DFT results

Q: What does HSEsol give for MgNb$_2$Ni$_3$ (P4/mmm) (+1.6% biaxial strain in the (001) plane)?
A: The lowest ω$_{opt}$(Γ) (< 0 if imaginary) is 95.64 1/cm.

Task: estimate the r2SCAN+D3(BJ)-ATM result for rubidium hexafluorobromate (R$\bar{3}$m).
Answer: calculated bandgap 4.2 eV

Task: estimate the r2SCAN result for La$_2$Ni$_4$ZnGe$_3$ (P$\bar{4}$m2).
Answer: lowest ω$_{opt}$(Γ) (< 0 if imaginary) 62.99 1/cm

Task: estimate the LDA result for NaYSSe (R3m).
Answer: CBM effective mass 0.48 m0

Task: estimate the PBEsol result for WNbMo$_4$ (P$\bar{3}$m1).
Answer: elastic constant C$_{44}$ 136.9 GPa, Poisson's ratio (Voigt–Reuss–Hill average) 0.309, longitudinal sound velocity v$_l$ (polycrystalline) 6.061 km/s, transverse elastic wave velocity in the polycrystal 3.186 km/s and Debye characteristic temperature from elastic data 423.5 K

Q: What does AM05 give for CsRb$_2$At$_3$ (P$\bar{3}$m1) (+1% biaxial strain in the (0001) plane, other dimensions held)?
A: The ΔE vs. the undeformed cell is 0.502 meV atom⁻¹ and the direction-averaged in-plane stress σ$_{ip}$ (positive for tension) is 0.160 GPa.

Task: estimate the PET-OMAD-S (machine-learned potential) result for RhAgCu$_2$ (Pmm2).
Answer: formation energy per atom 0.2 eV per atom

Q: What does HSE06 give for Mn$_2$CoPt$_9$ (P$\bar{3}$m1) (remark: not the ground state)?
A: The formation energy per atom is -0.5 eV per atom.

Q: What does SevenNet-0 (machine-learned potential) give for lithium stannate (C2/c)?
A: The formation energy per atom is -1.9 eV per atom.

Task: estimate the PBEsol result for molybdenum mononitride (P6$_3$/mmc) (+1.2% biaxial strain in the (10-10) plane).
Answer: average volume per atom 10 Å^3/atom
Experimentally, unstrained MoN (P63mc) has a volume of 10.01 Å³/atom (diffraction).

Task: estimate the SCAN result for GaAl$_5$N$_5$Sb (P3m1).
Answer: calculated bandgap 0.0 eV

Task: estimate the AK13 result for Ga$_2$AlSb$_3$ (P3m1).
Answer: calculated bandgap 0.8 eV

Q: What does HISS give for YMn2Ga2C (P4/mmm) (-1% uniaxial strain along [100])?
A: The calculated bandgap is 0.0 eV.

Task: estimate the PBEsol result for tetragonal YNbO4 (I41/a) (+1.6% biaxial strain in the (001) plane).
Answer: ΔE vs. the undeformed cell 6.304 meV atom⁻¹ and direction-averaged in-plane stress σ$_{ip}$ (positive for tension) 5.031 GPa

Task: estimate the HSE06 result for In$_2$PSb (C2/m).
Answer: average volume per atom 24 Å^3/atom

Q: What does r2SCAN+rVV10 give for TiSnTe$_4$ (P3m1) (-1.5% biaxial strain in the (0001) plane) (remark: without LO-TO splitting)?
A: The highest-frequency Γ mode without LO–TO splitting is 244 1/cm.

Q: What does PBEsol give for rutile GeO2 (P42/mnm) (+3% shear strain between [001] and [100])?
A: The calculated direct band gap is 1.568 eV.
Experimentally, unstrained GeO2 (rutile, P42/mnm) has a band gap of 4.68 eV (10 K, optical absorption).

Q: What does HSE06 give for Sn$_2$Ge$_2$STe$_3$ (R3m) (+3% biaxial strain in the (0001) plane, other dimensions held)?
A: The calculated bandgap is 0.9 eV.

Task: estimate the SevenNet-l3i5 (machine-learned potential) result for Mg$_3$ZnO$_4$ (P4/mmm).
Answer: formation energy per atom -2.4 eV per atom

Task: estimate the PBEsol result for SnSe2 (Pbcn).
Answer: lowest ω$_{opt}$(Γ) (< 0 if imaginary) -31.94 1/cm

Task: estimate the PBEsol result for ZnInAsS (R3m).
Answer: bulk modulus B 61 GPa

Task: estimate the MS2 result for Ag2CuAsS4 (I-4) (remark: doubtful: it includes the strain energy of another functional's geometry).
Answer: formation energy per atom -0.1 eV per atom

Task: estimate the PBEsol result for Zn$_4$Al$_3$GaAs$_4$O$_4$ (P1).
Answer: lowest ω$_{opt}$(Γ) (< 0 if imaginary) 69.85 1/cm

Q: What does r2SCAN give for Li$_2$HgSiS$_3$Te (Cm)?
A: The formation energy per atom is -0.9 eV per atom.

Q: What does rev-vdW-DF2 give for barium arsenide (P$\bar{3}$m1)?
A: The formation energy per atom is -1.1 eV per atom.

Task: estimate the r2SCAN+D4 result for SiC2N4 (Pn-3m) (at 4 GPa) (remark: without LO-TO splitting).
Answer: highest-frequency Γ mode without LO–TO splitting 2539 1/cm

Q: What does optB86b-vdW give for ScGaN$_2$ (R$\bar{3}$m) (+2.4% uniaxial strain along [11-20])?
A: The ΔE vs. the undeformed cell is 4.697 meV atom⁻¹ and the uniaxial stress σ (positive in tension) is 5.863 GPa.

Q: What does PBEsol give for AuBiO$_4$ (I$\bar{4}$)?
A: The average volume per atom is 16 Å^3/atom.

Q: What does PBEsol give for Ti2Rh2AsP (P-4m2) (remark: without LO-TO splitting)?
A: The highest-frequency Γ mode without LO–TO splitting is 327 1/cm.

Q: What does HISS give for WTa$_2$ (P$\bar{1}$)?
A: The average DOS within approximately ±0.2 eV of the Fermi level is 0.697 states/eV per atom.

Task: estimate the PET-MAD-S 1.6 (machine-learned potential) result for PtSeO$_4$ (I$\bar{4}$).
Answer: average volume per atom 13 Å^3/atom

Task: estimate the HISS result for Pb$_3$SnSe$_4$ (R$\bar{3}$m) (-2% biaxial strain in the (0001) plane).
Answer: average volume per atom 28 Å^3/atom